Simulation summary

[PET-OMAD-S (machine-learned potential)] In2AlP3 (#44) (remark: without LO-TO splitting): highest phonon wavenumber at q = 0 (without LO–TO splitting) = 412 1/cm
[DFT (PBEsol)] InGaN2 (#115), -1.2% uniaxial strain along [001]: computed energy band gap = 0.3 eV; vs experimental value: In0.5Ga0.5N (alloy, wurtzite, P63mc): band gap 1.75 eV (film, 295 K, optical absorption)
[DFT (PBEsol)] hcp Hf (remark: without LO-TO splitting): highest phonon wavenumber at q = 0 (without LO–TO splitting) = 104 1/cm
[r2SCAN+D3(BJ)] CuAu-ordered Ga2AsP (P-4m2): volume per atom = 21 Å³ per atom
[r2SCAN meta-GGA] TaMoC2 (#164): volume per atom = 11 Å³ per atom
[DFT (PBEsol)] Ti (#225), +0.8% biaxial strain in the (111) plane: resistivity ρ at 300 K = 37 μΩ cm; vs experimental value: unstrained Ti (α, hcp, P63/mmc): resistivity 42 μΩ cm (293 K)
[DFT (PBE)] Li8ICl7 (#225) (remark: doubtful: it includes the strain energy of another functional's geometry): ΔEf = -1.8 eV atom⁻¹
[PET-OMAD-S (machine-learned potential)] hexagonal La2O2S: c44 = 35.14 GPa, polycrystalline Poisson's ratio ν (Hill average) = 0.307, polycrystalline P-wave velocity = 5.080 km s⁻¹, S-wave velocity of the polycrystalline material = 2.683 km s⁻¹, θD from elastic constants = 331.2 K
[DFT (PBEsol)] Rb2ICl (P4/mmm): bulk modulus = 13 GPa
[DFT (PBE)] rock-salt CaS (Fm-3m), at 4 GPa: volume per atom = 22 Å³ per atom; vs experimental value: CaS (Fm-3m) at ambient pressure: volume 23.03 Å³/atom (diffraction)
[MACE-MPA-0 (machine-learned potential)] alpha-GeTe (R3m), +2% biaxial strain in the (0001) plane: volume per atom = 29 Å³ per atom; vs experimental value: unstrained GeTe (Fm-3m): volume 26.81 Å³/atom (diffraction)
[GW (G0W0@PBE)] rhombohedral perovskite KNbO3, -1.5% biaxial strain in the (0001) plane: computed energy band gap = 3.3 eV
[r2SCAN+D3(BJ)] zinc-blende AlAs (#216): volume per atom = 23 Å³ per atom; vs experimental value: volume 22.67 Å³/atom (diffraction)
[DFT (PBEsol)] CsAu (#221), +1.2% biaxial strain in the (110) plane: volume per atom = 36 Å³ per atom; vs experimental value: unstrained CsAu (Pm-3m): volume 38.71 Å³/atom (diffraction)
[GW (G0W0@LDA)] Mg3Sb2 (#164): computed energy band gap = 0.5 eV; vs experimental value: band gap 0.82 eV (hexagonal)
[DFT (PBEsol)] Mg3P2 (#164): frequency of the lowest Γ-point optical mode (negative values denote imaginary frequencies) = 162.2 1/cm, mean high-frequency relative permittivity = 9.302, lattice thermal conductivity at 300 K, averaged over x, y and z = 3.026 W/mK, in-plane (⊥ c) lattice thermal conductivity at 300 K = 2.855 W/mK, phonon thermal conductivity along the c-axis at 300 K = 3.368 W/mK, average κL at 300 K (isotopically pure) = 3.053 W/mK
[Stillinger-Weber (force field)] wurtzite ZnS: volume per atom = 20 Å³ per atom; vs experimental value: volume 19.81 Å³/atom (diffraction)
[DFT (PBE)] HfSiC2 (#156): orientationally averaged effective hole mass (harmonic average) = 1.017 m_0, Voigt–Reuss–Hill shear modulus = 64.74 GPa, E_Hill = 171.5 GPa, c11 = 280.5 GPa, c12 = 92.92 GPa
[r2SCAN meta-GGA] TaTiMo2 (#225): ΔEf = -0.1 eV atom⁻¹
[DFT (PBEsol)] antifluorite K2Te: computed minimum direct energy gap = 2.239 eV
[DFT (PBEsol)] hcp Zn (#194), -1.2% biaxial strain in the (0001) plane (remark: doubtful): elastic strain energy = 3.467 meV/atom
[PET-OMAD-S (machine-learned potential)] Li2PtIn (#216): volume per atom = 16 Å³ per atom
[r2SCAN meta-GGA] zinc-blende BP (#216): conduction-band effective mass = 0.30 m_0; vs experimental value: electron mass 0.67 m_e (zincblende, 300 K)
[DFT (PBEsol)] antifluorite K2Se, at 2 GPa: frequency of the lowest Γ-point optical mode (negative values denote imaginary frequencies) = 138.4 1/cm, lattice thermal conductivity at 300 K, averaged over x, y and z = 4.756 W/mK, average κL at 300 K (isotopically pure) = 4.821 W/mK